(011) Au2BaSiSe4 surface (space group C2221, orthorhombic) | r2SCAN+rVV10 | γ_surf 0.36 J m⁻²
(201) PtBaSi surface (space group P213, cubic) | r²SCAN | γ_surf 1.00 J m⁻²
In5Y3 (space group Cmcm, orthorhombic) | PBEsol with the coupling to phonons | electronic specific heat coefficient γ 12.55 mJ/(mol K²)
Ag2Mg4Ca (space group I4/mmm, tetragonal) | r²SCAN | heat of formation -0.08 eV per atom
GaPd3Y4 (space group Pmm2, orthorhombic) | r²SCAN | total magnetic moment per atom 0.00 μ_B/atom
chalcopyrite CdGeP2 | Boltzmann equation in r2SCAN+rVV10 | relative coherence contribution to the lattice thermal conductivity at room temperature (BTE, r2SCAN) 1.00 % | ratio of maximum to minimum directional lattice thermal conductivity at room temperature from the Boltzmann transport equation with the r2SCAN functional 1.03 | minimum over directions of the lattice thermal conductivity κl at room temperature from r2SCAN Boltzmann transport 13.70 W m⁻¹ K⁻¹ | average phonon linewidth-to-frequency ratio at room temperature from the Boltzmann transport equation with r2SCAN 0.67 % | direction-averaged lattice thermal conductivity κL at room temperature from dispersion-corrected r2SCAN 14.0 W m⁻¹ K⁻¹; vs expt.: thermal conductivity = 11 W/(m K) (298 K)
(100) Ag4BaTe3 surface (space group Cmcm, orthorhombic) | r2SCAN+rVV10 (remark: perhaps lowered by a distortion) | γ_surf 0.32 J m⁻²
PbCu2Er2 (space group Cmmm, orthorhombic) | r2SCAN, from the optical spectrum | Drude plasma energy ħω_p 4.60 eV
NiVO4 (space group C2/m) | Boltzmann equation in r2SCAN+U | off-diagonal share of the phonon thermal conductivity at room temperature in an r2SCAN+U BTE calculation 5.00 % | mean fractional phonon linewidth ⟨Γ/ω⟩ at room temperature from r²SCAN+U 2.0 %
MgZn2Se3 (space group Cc) | Boltzmann equation in r2SCAN | ratio of maximum to minimum directional lattice thermal conductivity at room temperature from the Boltzmann transport equation with the r2SCAN functional 1.15 | minimum over directions of the lattice thermal conductivity κl at room temperature from r2SCAN Boltzmann transport 10.69 W m⁻¹ K⁻¹ | average phonon linewidth-to-frequency ratio at room temperature from the Boltzmann transport equation with r2SCAN 0.85 % | isotropic average of the lattice thermal conductivity at room temperature at the r2SCAN level 11.44 W m⁻¹ K⁻¹; vs expt.: MgZn2Se3 (alloy, P63mc): thermal conductivity = 2.287 W/(m K) (295 K, photopyroelectric calorimetry)
NbCaN2 (space group R-3m, rhombohedral) | r²SCAN | modulus of elasticity in shear 147 GPa | E-modulus 357 GPa
Ga4Se3S (space group P63mc, hexagonal) | strained cells' levels (r2SCAN, without spin-orbit coupling) | conduction-band deformation potential 3.6 eV
Al2SrO4 (space group C2, monoclinic) | r2SCAN+rVV10 | atomic volume 13.6 Å^3/atom; vs expt.: Al2SrO4 (P21): volume = 13.71 Å³/atom (diffraction)
BeCd3Se4 (space group I-42m, tetragonal) | r2SCAN, Reuss's bound at 300 K | r2SCAN Reuss-averaged bulk modulus at room temperature 55.8 GPa
VHfO4 (space group C2/m, monoclinic), temperature: 300 | HSE | four-phonon scattering fraction for heat-carrying phonons at room temperature (BTE, HSE06) 7.9 % | cutoff MFP giving half of the total lattice thermal conductivity at room temperature by the BTE with the HSE06 hybrid functional 53.7 nm
Cu2SiTe3 (space group Cc), (010) surface | r²SCAN | γ_surf 0.39 J m⁻²
Hf2N (space group Pnnm), (210) surface | r²SCAN | γ_surf 2.40 J m⁻²
Ge2Te3 (space group C2), temperature: 300 | r2SCAN+D4 | lattice thermal conductivity κL in the c direction at room temperature from the phonon BTE with the r2SCAN functional 0.35 W m⁻¹ K⁻¹
TaZr2C2 (space group C2/c, monoclinic) | r²SCAN | modulus of elasticity in shear 130 GPa | E-modulus 318 GPa
ZrSc2N3 (space group Immm, orthorhombic) | r²SCAN | atomic volume 11.6 Å^3/atom
GaTlO2 (space group Ima2, orthorhombic) | r²SCAN | total magnetic moment per atom 0.00 μ_B/atom
wurtzite-stannite MgCu2SiSe4 | Boltzmann equation in r2SCAN | average lattice thermal conductivity at room temperature from the Boltzmann transport equation with r2SCAN 3.52 W m⁻¹ K⁻¹ | minimum over directions of the lattice thermal conductivity κl at room temperature from r2SCAN Boltzmann transport 3.08 W m⁻¹ K⁻¹ | ratio of maximum to minimum directional lattice thermal conductivity at room temperature from the Boltzmann transport equation with the r2SCAN functional 1.21 | average phonon linewidth-to-frequency ratio at room temperature from the Boltzmann transport equation with r2SCAN 2.35 % | relative coherence contribution to the lattice thermal conductivity at room temperature (BTE, r2SCAN) 3.63 %
TiMnSn4 (space group P6222) | G0W0@PBEsol | G0W0/PBEsol hot-electron lifetime at 2 eV 4.0 fs | electron inelastic mean free path at 2 eV (G0W0 on top of PBEsol) 0.7 nm | electron inelastic mean free path at 5 eV (G0W0 on top of PBEsol) 0.4 nm | PBEsol+G0W0 quasiparticle lifetime of holes 2 eV below the Fermi level 4.0 fs | hole inelastic mean free path at 2 eV (G0W0 on top of PBEsol) 0.8 nm | PBEsol-based G₀W₀ electron inelastic mean free path ratio (majority over minority spin) at 2 eV 1.86
Mg3HgS4 (space group P-43m) | r2SCAN+rVV10 | atomic volume 23.2 Å^3/atom